HSE06+D3 predicts that monoclinic SbSe₂ in No. 12 ((001) plane strained biaxially by +3%) has a calculated band gap of 1.4 eV.
vdW-DF predicts that Ti3Mo4 in I4/mmm has a density of states within about 0.2 eV of the Fermi level of 1.394 states/eV per atom.
DFT-PBEsol predicts that BaNiCu2 in R-3m has an energy of formation of 0.0 eV/atom.
rVV10 gives orthorhombic tin(II) oxide (SnO) in No. 36 a calculated band gap of 1.3 eV. Experimentally, SnO (P4/nmm) has a band gap of 0.7 eV.